Computed values

r2SCAN+D3(BJ) gives trigonal ordered Hf$_{0.5}$Zr$_{0.5}$S$_2$ (space group P$\bar{3}$m1) an a of 3.647 Å and a cell parameter along the c axis of 11.69 Å.
DFT-PBE gives rhombohedral ordered In$_{0.2}$Ga$_{0.8}$P$_{0.4}$As$_{0.6}$ (space group R3m) an a of 4.054 Å and a cell parameter along the c axis of 49.89 Å.
DFT-PBEsol predicts that tetragonal As1 Na6 P1 Se8 (space group P$\bar{4}$) has an a of 7.251 Å and a cell parameter along the c axis of 7.288 Å.
DFT-PBEsol predicts that monoclinic ordered Mg$_{0.4}$Hg$_{0.4}$Zn$_{0.2}$Te (space group Cm) has an a of 14.95 Å, a length of lattice vector b of 4.524 Å, a cell parameter along the c axis of 11.08 Å, a D$_{calc}$ of 5.861 g/cm³, a mean nearest-neighbour distance of 2.730 Å and a β (conventional cell) of 119.3 degrees.
DFT-PBEsol predicts that tetragonal barium magnesium germanide BaMgGe (space group P4/nmm) has an a of 4.633 Å, a cell parameter along the c axis of 7.812 Å, a D$_{calc}$ of 4.640 g/cm³, a mean nearest-neighbour distance of 3.033 Å and a smallest interatomic separation of 2.833 Å. Experimentally, it has a = 4.64, c = 7.92 Å (anti-PbFCl type) and a density of 4.56 g/cm³ (anti-PbFCl type, from cell volume, X-ray).
DFT-PBE predicts that tetragonal intermetallic WAlBi (space group I4mm) has an a of 3.523 Å and a cell parameter along the c axis of 9.119 Å.
DFT-PBE gives Ga substituting for Si in SiC (space group R-3m) (7.14% Ga) an a of 3.102 Å, a cell parameter along the c axis of 16.13 Å, an average distance from the impurity site to the 3 nearest atoms of 2.039 Å and a relative change in volume per atom of 0.957 %.
DFT-PBEsol gives rhombohedral lead cadmium telluride PbCdTe$_2$ (space group R$\bar{3}$m) an a of 4.410 Å and a cell parameter along the c axis of 21.45 Å.
DFT-PBE predicts that rhombohedral ordered Sn$_{0.5}$Si$_{0.5}$C (space group R3m) has an a of 3.348 Å, a cell parameter along the c axis of 16.51 Å, a D$_{calc}$ of 5.309 g/cm³, a mean nearest-neighbour distance of 1.961 Å and a C–neighbour distance averaged over the 4 closest atoms of 2.058 Å.
DFT-PBE gives Hf on the Zr site (11-fold site) in hexagonal intermetallic Zr$_6$CuBi$_2$ (space group P$\bar{6}$2m) (Hf doping level: 5.56%) an a of 7.849 Å, a cell parameter along the c axis of 3.800 Å, an average distance from the impurity site to the 11 nearest atoms of 3.220 Å and a relative change in volume per atom of -0.038 %.
DFT-PBEsol predicts that PtCoO$_2$ delafossite has an a of 2.808 Å, a D$_{calc}$ of 11.77 g/cm³, a mean nearest-neighbour distance of 1.913 Å and a Pt–neighbour distance averaged over the 2 closest atoms of 1.990 Å. When PtCoO2 (R-3m) is measured, a = 2.823, c = 17.808 Å (delafossite, hexagonal setting, powder XRD).
DFT-PBEsol gives hexagonal scandium hafnium silicide ScHfSi (space group P6$_3$/mmc) an a of 4.660 Å, a cell parameter along the c axis of 5.726 Å, a D$_{calc}$ of 7.756 g/cm³, a mean nearest-neighbour distance of 2.748 Å and a smallest interatomic separation of 2.691 Å.
DFT-PBE gives In5As2Sb3 (space group I-4m2) an a of 4.575 Å, a cell parameter along the c axis of 32.19 Å, a D$_{calc}$ of 5.369 g/cm³, a mean nearest-neighbour distance of 2.774 Å and a smallest interatomic separation of 2.726 Å.
DFT-PBE predicts that In on the Ga site in orthorhombic ordered Ga$_{0.5}$Al$_{0.5}$ (space group Aem2) (site fraction 1/16) has an a of 4.585 Å, a length of lattice vector b of 4.531 Å, a cell parameter along the c axis of 7.836 Å, an average distance from the impurity site to the 7 nearest atoms of 2.864 Å and a relative change in volume per atom of 1.414 %.
DFT-PBE gives Ag substituting for Zn in rutile ZnF2 (space group P42/mnm) (under +1.6% of biaxial strain in the (001) plane, 25% Ag) an a of 4.880 Å, a cell parameter along the c axis of 3.290 Å, an average distance from the impurity site to the 6 nearest atoms of 2.245 Å and a relative change in volume per atom of 5.094 %.
DFT (r2SCAN) gives Bi on the Se site (next to 3 Hg and 1 Zn) in trigonal ordered Hg$_{0.5}$Zn$_{0.5}$Se (space group P3m1) (site fraction 1/16) an a of 4.153 Å, a cell parameter along the c axis of 14.14 Å, an average distance from the impurity site to the 4 nearest atoms of 2.753 Å and a relative change in volume per atom of 1.230 %.
DFT (LDA) gives Al on the Ge site in rhombohedral ordered Ge$_{0.125}$Si$_{0.875}$ (space group R3m) (site fraction 1/4) an a of 3.844 Å, a cell parameter along the c axis of 37.85 Å, an average distance from the impurity site to the 4 nearest atoms of 2.405 Å and a relative change in volume per atom of 0.506 %.
DFT (r2SCAN) predicts that orthorhombic titanium vanadium germanide TiVGe$_4$ (space group F222) has an a of 4.925 Å, a length of lattice vector b of 8.507 Å and a cell parameter along the c axis of 8.659 Å.
DFT-PBEsol gives orthorhombic zinc germanium nitride (space group Pna2$_1$) an a of 5.447 Å, a length of lattice vector b of 6.412 Å, a cell parameter along the c axis of 5.189 Å, a D$_{calc}$ of 6.085 g/cm³, a mean nearest-neighbour distance of 1.899 Å and a Ge–neighbour distance averaged over the 4 closest atoms of 1.865 Å. In experiments on it, a = 5.467, b = 6.446, c = 5.191 Å (powder XRD, on the paper's own axes).
PBE+D3(BJ) predicts that C on the N site in hexagonal Al1 B1 N1 P1 (space group P$\bar{6}$m2) (site fraction 1/12) has an a of 3.173 Å, a cell parameter along the c axis of 6.453 Å, an average distance from the impurity site to the 3 nearest atoms of 1.927 Å and a relative change in volume per atom of 0.073 %.
DFT-PBE predicts that trigonal Sb2 Si1 Zn1 (space group P3m1) has an a of 4.318 Å, a cell parameter along the c axis of 7.093 Å, a D$_{calc}$ of 4.886 g/cm³, a mean nearest-neighbour distance of 2.617 Å and a smallest interatomic separation of 2.582 Å.
DFT-PBE predicts that cubic intermetallic AgPdAl$_2$ (space group Fm$\bar{3}$m) has an a of 6.269 Å.
DFT-PBEsol predicts that orthorhombic ordered Hf$_{0.5}$Zr$_{0.5}$O$_2$ (space group Pmmn) has an a of 3.573 Å, a length of lattice vector b of 3.573 Å and a cell parameter along the c axis of 10.31 Å.
DFT-PBEsol gives Pd2SiGe (space group Pmc21) an a of 3.517 Å, a length of lattice vector b of 6.147 Å, a cell parameter along the c axis of 5.618 Å, a D$_{calc}$ of 8.572 g/cm³, a mean nearest-neighbour distance of 2.451 Å and a smallest interatomic separation of 2.417 Å.
DFT-PBEsol gives In on the Al site (next to 1 Cu and 6 Pt) in rhombohedral intermetallic Pt$_3$CuAl$_4$ (space group R3) (site fraction 1/16) an a of 6.879 Å, a cell parameter along the c axis of 8.443 Å, an average distance from the impurity site to the 7 nearest atoms of 2.713 Å and a relative change in volume per atom of 1.672 %.
DFT (r2SCAN) gives orthorhombic Ge1 Si1 Ti1 W1 (space group Pmm2) an a of 3.094 Å, a length of lattice vector b of 8.073 Å and a cell parameter along the c axis of 4.837 Å.
DFT-PBEsol gives tetragonal Ge1 O8 Zr3 (space group I$\bar{4}$2m) an a of 4.999 Å and a cell parameter along the c axis of 10.43 Å. In experiments on it, a = 5.005, c = 10.452 Å (diffraction).
DFT (LDA) predicts that tetragonal As1 Ga3 Sb2 (space group I$\bar{4}$m2) has an a of 4.181 Å, a cell parameter along the c axis of 17.72 Å, a D$_{calc}$ of 5.657 g/cm³, a mean nearest-neighbour distance of 2.542 Å and a Ga–neighbour distance averaged over the 4 closest atoms of 2.561 Å.
DFT-PBEsol predicts that Sn on the In site (site 4 of 4) in trigonal ordered InSb$_{0.75}$As$_{0.25}$ (space group P3m1) (site fraction 1/16) has an a of 4.556 Å, a cell parameter along the c axis of 14.79 Å, an average distance from the impurity site to the 4 nearest atoms of 2.802 Å and a relative change in volume per atom of 0.690 %.
DFT-PBE predicts that Cd on the Hg site (site 2 of 2) in monoclinic ordered Zn$_{0.5}$Hg$_{0.5}$S (space group Cm) (site fraction 1/9) has an a of 6.984 Å, a length of lattice vector b of 12.11 Å, a cell parameter along the c axis of 6.603 Å, an average distance from the impurity site to the 4 nearest atoms of 2.587 Å and a relative change in volume per atom of -0.180 %.
DFT-PBE predicts that monoclinic magnesium aluminum nitride Mg$_3$Al$_2$N$_4$ (space group C2/c) has an a of 9.996 Å, a length of lattice vector b of 7.261 Å and a cell parameter along the c axis of 5.482 Å.
DFT-PBE gives trigonal C1 N1 V1 Zr1 (space group P3m1) an a of 3.002 Å and a cell parameter along the c axis of 5.596 Å.